Computed values

HISS gives GeS₂ (No. 152) a computed smallest valence-to-conduction band gap at the same k-point of 3.683 eV.
evGW@r2SCAN gives NaSe (No. 2) a computed smallest valence-to-conduction band gap at the same k-point of 3.611 eV.
PBEsol gives Li2TiN2 (P-3m1) (+2.4% uniaxial strain along [1-100], other dimensions held) a computed smallest valence-to-conduction band gap at the same k-point of 1.349 eV.
HISS gives ZnMgSe₂ (No. 166) a computed smallest valence-to-conduction band gap at the same k-point of 1.984 eV, a Hill shear modulus of 28.40 GPa, a Young's modulus (Voigt–Reuss–Hill average) of 75.69 GPa, a c11 of 128.4 GPa, a c12 of 56.64 GPa and a c13 of 41.20 GPa.
r2SCAN0 gives InAlN2 (R-3m) a computed smallest valence-to-conduction band gap at the same k-point of 4.690 eV. Experimentally, Al0.5In0.5N (alloy, wurtzite, P63mc) has an optical gap of 2.56 eV (film, sputtered on sapphire, degenerate n-type 10^20-10^21 cm-3, Burstein-Moss shifted).
HSE06 predicts that Zn₂Be₃SeTe₄ (No. 160) has a computed smallest valence-to-conduction band gap at the same k-point of 2.129 eV and a hole effective mass (harmonic mean over directions) of 0.347 m_0.
HSE03 predicts that Ir₃CoSb₄Te₄ (No. 146) (under biaxial strain of -2.4% in the (0001) plane) has a computed smallest valence-to-conduction band gap at the same k-point of 1.173 eV.
TASK gives Zn₅Hg₂MgSe₈ (No. 156) (cell parameters taken from MgHg₂Zn₅S₈) a computed smallest valence-to-conduction band gap at the same k-point of 1.518 eV.
HISS gives GaKS₂ (No. 140) a computed smallest valence-to-conduction band gap at the same k-point of 4.824 eV and a hole effective mass (harmonic mean over directions) of 0.884 m_0.
M06-SX predicts that spinel Mg₂SiO₄ has a computed smallest valence-to-conduction band gap at the same k-point of 7.719 eV. As measured, Mg2SiO4 (forsterite, Pnma) has a band gap of 8.8 eV (298 K, approximate value).
HSE06+D3(BJ) gives 4H-SnS2 (P63mc) a computed smallest valence-to-conduction band gap at the same k-point of 2.419 eV. In the lab, SnS2 (CdI2 type, P-3m1) shows a smallest direct gap of 2.88 eV (single crystal, forbidden direct transitions, optical absorption).
PBEsol predicts that Cu₂MgSiSeTe₃ (No. 8) has a computed smallest valence-to-conduction band gap at the same k-point of 0.667 eV.
N12 predicts that anatase-type ZrO₂ (P = 4 GPa) has a computed smallest valence-to-conduction band gap at the same k-point of 4.321 eV. As measured, ZrO2 (monoclinic, P21/c) at ambient pressure has a smallest direct gap of 5.3 eV (electron energy loss spectroscopy).
HSE06 predicts that MgZn7S7Se (P3m1) (on the lattice of CdZn7S7Se) has a computed smallest valence-to-conduction band gap at the same k-point of 2.863 eV.
PBEsol predicts that TaLuO₄ (No. 36) has a computed smallest valence-to-conduction band gap at the same k-point of 3.845 eV.
r²SCAN gives HfNa₂As₂ (No. 164) (cell parameters taken from Na₂ThAs₂) a computed smallest valence-to-conduction band gap at the same k-point of 0.950 eV.
B1WC predicts that chalcopyrite MgSiAs₂ (P = 2 GPa) has a computed smallest valence-to-conduction band gap at the same k-point of 1.808 eV. Experimentally, MgSiAs2 (I-42d) at ambient pressure has a band gap of 1.83 eV.
evGW0@PBEsol gives InSc₂N₃ (No. 164) a computed smallest valence-to-conduction band gap at the same k-point of 3.327 eV.
GW (G0W0 from HSE06) predicts that moissanite-6H (SiC) (under biaxial strain of +1.6% in the (0001) plane) has a computed smallest valence-to-conduction band gap at the same k-point of 4.410 eV. Experimentally, unstrained SiC (cubic, F-43m) has a smallest direct gap of 6.0 eV (300 K).
rVV10 predicts that H (I4/mmm) (at 2 GPa) has a computed smallest valence-to-conduction band gap at the same k-point of 8.208 eV. Experimentally, H2 (solid, P63/mmc) has an optical gap of 10.9 eV (electronic excitation threshold at zero pressure).
r2SCAN+D3(BJ) gives HfS3 (P21/m) (-1.5% uniaxial strain along [010]) a computed smallest valence-to-conduction band gap at the same k-point of 1.427 eV. When HfS3 (monoclinic ZrSe3-type, P21/m) is measured, the smallest direct gap is 2.3 eV (nanostructure, UV-vis-NIR absorption).
HSE06 gives Hg₂AgBTe₄ (No. 82) a computed smallest valence-to-conduction band gap at the same k-point of 0.552 eV and a hole effective mass (harmonic mean over directions) of 0.126 m_0.
HSE06 predicts that AlTlZnSe₃Te (No. 1) (under biaxial strain of -1.5% in the (001) plane) has a computed smallest valence-to-conduction band gap at the same k-point of 1.300 eV, a strain energy E_s of 2.403 meV/atom and a mean in-plane normal stress in the tension-positive convention of -0.930 GPa.
LMBJ gives Li2RaGeSe4 (I-42m) a computed smallest valence-to-conduction band gap at the same k-point of 2.350 eV.